First-principles data

| crystal | space group | system | theory | remark | top zone-centre optical mode [cm^-1] | observed |
|---|---|---|---|---|---|---|
| gallium antimonide | - | - | PBE | without LO-TO splitting | 212 | highest zone-centre phonon 226 cm⁻¹ (by Raman scattering, on a bulk sample) |
| Ga5P4As | I-4m2 | - | PBE | without LO-TO splitting | 367 | - |
| ordered Ga0.4Al0.6As | I-4m2 | (001) biaxial strain, ε = +1.6% | PBE | without LO-TO splitting | 365 | - |
| Ti3HfCAs3 | R3m | - | PET-MAD-S 1.6 (machine-learned potential) | without LO-TO splitting | 488 | - |
| ordered In0.5Ga0.5S | - | two-dimensional (2D) nanosheet, under an in-plane biaxial strain of -1% | PBEsol | without LO-TO splitting | 341 | - |
| AlGa2PAs2 | I-4m2 | - | GFN1-xTB (tight binding) | without LO-TO splitting | 352 | - |
| rock-salt silver bromide | - | - | PBE | without LO-TO splitting | 68 | highest zone-centre phonon 79 cm⁻¹ (290 K, far-infrared reflection) |
| calcium hydride | Fm-3m | 3 GPa | PBEsol | without LO-TO splitting | 990 | - |
| hcp silver | P63/mmc | - | SevenNet-l3i5 (machine-learned potential) | without LO-TO splitting | 150 | - |
| Nb2ScLaO8 | C2 | - | MACE-MPA-0+D3(BJ) (machine-learned potential) | without LO-TO splitting | 777 | - |
| Ge2PBr | - | sheet, +1% biaxial strain in its plane | PBEsol | without LO-TO splitting | 372 | - |
| InBP2 | P-4m2 | +3% biaxial strain in the (001) plane, other dimensions held | SevenNet-0 (machine-learned potential) | without LO-TO splitting | 612 | - |
| rock-salt magnesium sulfide | - | 5 GPa | PET-OMAD-S (machine-learned potential) | without LO-TO splitting | 297 | MgS (Fm-3m) at ambient pressure: highest zone-centre phonon 240 cm⁻¹ (infrared spectroscopy) |
| SnZrBa2O6 | P4/mmm | - | PBEsol | without LO-TO splitting | 714 | - |
| ordered Si0.5Sn0.5 | P63mc | under uniaxial strain of +1% in the [1-100] direction | PET-MAD-S 1.6 (machine-learned potential) | without LO-TO splitting | 339 | - |
| yttrium orthoaluminate | R-3c | (0001) biaxial strain, ε = +1.5% | PET-MAD-S 1.6 (machine-learned potential) | without LO-TO splitting | 747 | - |
| aluminum antimonide | - | - | PBEsol | without LO-TO splitting | 312 | highest zone-centre phonon 319 cm⁻¹ (infrared reststrahlen reflectivity) |
| 3C-silicon carbide | - | - | Vashishta (force field) | without LO-TO splitting | 892 | highest zone-centre phonon 797.5 cm⁻¹ (3C (zinc blende), 292 K, FTIR reflectance) |
| Sn2CaPbO6 | P4/mmm | - | MACE-MPA-0 (machine-learned potential) | without LO-TO splitting | 752 | - |
| HfPtS2Te2 | Cm | - | PET-MAD-S 1.6 (machine-learned potential) | without LO-TO splitting | 367 | - |
| ordered CuIn0.5Al0.5O2 | P-3m1 | - | MACE-MPA-0 (machine-learned potential) | without LO-TO splitting | 711 | - |
| NbTi2CN2 | P3m1 | - | PET-OMAD-S (machine-learned potential) | without LO-TO splitting | 667 | - |
| PdNi2Co | I-4m2 | - | EAM (force field) | without LO-TO splitting | 279 | - |
| Eu6CdIn | P-6m2 | - | PET-OMat-S (machine-learned potential) | without LO-TO splitting | 96 | - |